First-principles data

Compound  Symmetry  Case  Method  Remark  Result  measured
SrScIr2Ga2  P-3m1  -  SevenNet-l3i5 (machine-learned potential)  -  energy of formation -0.67 eV per atom  -
alpha-KrF₂  I4/mmm, #139  under 4 GPa  r2SCAN+D3(BJ)  -  lowest optical phonon at the zone centre (negative if imaginary) 191.4 cm⁻¹  -
RhLiSi₂  P2₁/m, #11  -  PET-OMat-S (machine-learned potential)  doubtful; without LO-TO splitting  top optical phonon 400 cm⁻¹  -
C₄MnNS₅  C2/c, #15  -  DFT-LDA  -  calculated band gap 1.24 eV  -
C₂₇H₂₀OS₂  P1̄, #2  -  rVV10  -  volume 10.2 Å³ per atom  -
VO₂  C2/m, #12  -  MS0  -  net moment 0.33 μB per atom  -
Rh₂SrBaO₆  P3m1, #156  -  MS2  doubtful: it includes the strain energy of another functional's geometry  energy of formation -1.85 eV per atom  -
GaIn₃TeSe₂S  P2/m, #10  shear strain of +0.75% between the [100] and [010] directions  M06-SX  -  calculated smallest direct gap 1.332 eV  -
V2MnS4Se2  P3m1  -  rev-vdW-DF2  -  density of states within about 0.2 eV of the Fermi level 0.638 states/eV per atom; spin polarisation near the Fermi level 4.79 %; largest spin moment on one atom 1.077 μB  -
Mg₂CdSSe₂  Imm2, #44  -  DFT (PBEsol)  -  energy of formation -1.04 eV per atom  -
Ti₂ZrBa₃O₉  Amm2, #38  under 12 GPa  DFT (PBEsol)  doubtful  hole mass (harmonic mean over directions) 1.192 m_e  -
CCl₃F₃Sn  C2/m, #12  -  DFT-LDA  doubtful: it includes the strain energy of another functional's geometry  energy of formation -1.32 eV per atom  -
Pt₁₀Pd₄CoFe  C2/m, #12  -  DFT (PBEsol)  -  volume 14.8 Å³ per atom  -
Y₂S₃  Fddd, #70  -  HSE06 hybrid DFT  -  calculated smallest direct gap 2.808 eV; median energy of the optical transitions 6.841 eV  Y2S3 (monoclinic, P21/m): band gap = 2.58 eV
Pt₂USi₂  P4/nmm, #129  -  HSE06 hybrid DFT  -  net moment 0.43 μB per atom  -
ZrNbNi12Sb2  I4/mmm  -  PET-OMat-S (machine-learned potential)  -  elastic constant C44 76.45 GPa; Poisson's ratio (Hill average) 0.331; longitudinal speed of sound in a polycrystal 5.181 km/s; transverse speed of sound in a polycrystal 2.603 km/s; elastic Debye temperature 371.1 K  -
calcite-type InBO3  R-3c  +1% uniaxial strain along [1-100]  r2SCAN meta-GGA  -  mean transverse strain -0.358 %  -
rhombohedral CoLaO₃  -  -1% biaxial strain parallel to (0001)  r2SCAN meta-GGA  -  calculated smallest direct gap 0.551 eV  unstrained CoLaO3 (rhombohedral distorted perovskite, R-3c): band gap = 0.6 eV
Sn₈Au₂Pd₃Cu  Pm, #6  -  PET-OMat-S (machine-learned potential)  -  energy of formation -0.30 eV per atom  -
BaRb₂SiSe₄  I4̄2m, #121  -  DFT-LDA  doubtful  hole mass (harmonic mean over directions) 1.397 m_e  -
Co₂Ge₃  C2/c, #15  -  DFT (PBEsol)  -  energy of formation -0.21 eV per atom  -
Al₂Co₃Zr  P4/mmm, #123  -  r2SCAN meta-GGA  -  energy of formation -0.37 eV per atom  -
ZnHgMg₂Te₄  P3m1, #156  -  HSE06 hybrid DFT  -  calculated band gap 1.38 eV  -
MoZr5N5  C2/m  -  r2SCAN meta-GGA  -  energy of formation -1.50 eV per atom  -
Pb2NbIrO6  Fm-3m  -  r2SCAN meta-GGA  -  energy of formation -1.72 eV per atom  -
GaNi₃  I4/mmm, #139  -0.75% uniaxial strain parallel to [110]  HSE06 hybrid DFT  -  density of states within about 0.2 eV of the Fermi level 0.474 states/eV per atom; mean Fermi velocity 4.573 10⁵ m/s; energy relative to the unstrained cell 0.258 meV/atom; uniaxial stress, positive in tension -1.007 GPa  -
PtTiSnSe₆  P3̄1c, #163  -  MS-PBEl  doubtful: it includes the strain energy of another functional's geometry  energy of formation -0.55 eV per atom  -
InTi₄N₂S  P6̄m2, #187  -  HSEsol  -  volume 12.7 Å³ per atom  -
Al₃Ga₃In₂As₈  P3m1, #156  P3m1 ordering, 40% unlike pairs  r2SCAN meta-GGA  -  calculated band gap 0.58 eV  -
Ni₈Co₂Ir  C2/m, #12  -2% uniaxial strain parallel to [010]  PBEsol+DMFT  -  largest lasting moment of a d shell in the paramagnet 1.183 μB; largest instantaneous moment of a d shell 1.726 μB; mass enhancement of the quasiparticles 2.342  -
Li2BaGeSTeSe2  Cm  -  r2SCAN meta-GGA  -  calculated smallest direct gap 1.433 eV  -
CoRu₉  P6̄m2, #187  -  r2SCAN meta-GGA  -  volume 13.3 Å³ per atom  -